{"formula": "ordered HgSe0.5Te0.5", "sg": "P3m1, trigonal", "case": "(11-20) slab, 8.9 Å film", "xc": "HSE", "theoretical E_g^dir [eV]": 1.433}
{"formula": "KO3Cl", "case": "slab model of the (010) surface, about 8 Å thick, with Se for the outermost O", "xc": "HSE06@PBE", "theoretical E_g^dir [eV]": 3.540}
{"formula": "InN (indium mononitride)", "sg": "F-43m, cubic", "case": "(110) slab, 3.6 Å film", "xc": "WC", "theoretical E_g^dir [eV]": 1.181, "measured": "bulk InN (zincblende, F-43m): band gap = 0.61 eV (direct)"}
{"formula": "HgTe", "sg": "F-43m", "case": "(110) surface, 11.8 Å film", "xc": "HSEsol", "theoretical E_g^dir [eV]": 0.853, "measured": "bulk HgTe (F-43m): band gap = 0 eV (a semimetal, at an unstated temperature)"}
{"formula": "ZrGeO4 (zirconium orthogermanate)", "sg": "Cmmm, orthorhombic", "case": "(010) slab, 10.0 Å film", "xc": "GGA-PBE", "theoretical E_g^dir [eV]": 0.651}
{"formula": "LiNbO3-type magnesium metasilicate", "case": "(11-20) slab, 4.9 Å film", "xc": "GGA-PBEsol", "theoretical E_g^dir [eV]": 3.216, "measured": "bulk MgSiO3 (enstatite, Pbca): band gap = 8.8 eV (300 K, normal-incidence specular reflectance)"}
{"formula": "2H-aluminium nitride", "case": "(10-10) slab, 10.8 Å film", "xc": "PW91", "theoretical E_g^dir [eV]": 2.678, "measured": "bulk AlN (wurtzite, P63mc): band gap = 6.2 eV (298 K)"}
{"formula": "LaScTe3", "sg": "P3m1, trigonal", "xc": "HSE", "theoretical E_g^dir [eV]": 1.814}
{"formula": "ordered In0.4Al0.6P", "sg": "Imm2, orthorhombic", "case": "(100) slab, 6.0 Å film", "xc": "HSE", "theoretical E_g^dir [eV]": 1.386}
{"formula": "Ge2SbAlSe5", "sg": "P3m1, trigonal", "case": "nanosheet, 1 layer", "xc": "LDA", "theoretical E_g^dir [eV]": 0.801}
{"formula": "BN (boron nitride)", "sg": "Fmm2, orthorhombic", "case": "nanosheet, 3 layers", "xc": "HSE06@PBE", "theoretical E_g^dir [eV]": 5.552, "measured": "BN (hexagonal (layered), P63/mmc): smallest direct gap = 6.42 eV (film, 300 K, photocurrent excitation spectroscopy)"}
{"formula": "SrCaPCl", "sg": "P4/mmm, tetragonal", "case": "(110) slab, 12.1 Å film", "xc": "GGA-PBE", "theoretical E_g^dir [eV]": 0.775}
{"formula": "KCdCl3 (potassium trichlorocadmate)", "sg": "Pnma, orthorhombic", "case": "(010) slab, 4.1 Å film", "xc": "HSE", "theoretical E_g^dir [eV]": 5.625}
{"formula": "SnGeS2Se2", "sg": "Pm, monoclinic", "case": "nanosheet, 3 layers", "xc": "PBE0@PBE", "theoretical E_g^dir [eV]": 1.470}
{"formula": "vacancy-ordered double perovskite cesium titanium(IV) chloride", "case": "(111) slab, 11.8 Å film", "xc": "HSE", "theoretical E_g^dir [eV]": 3.734}
{"formula": "ZnTe (zinc telluride)", "sg": "P6_3mc, hexagonal", "xc": "HSE06@PBE", "theoretical E_g^dir [eV]": 2.265, "measured": "ZnTe (cubic, F-43m): band gap = 2.26 eV (300 K)"}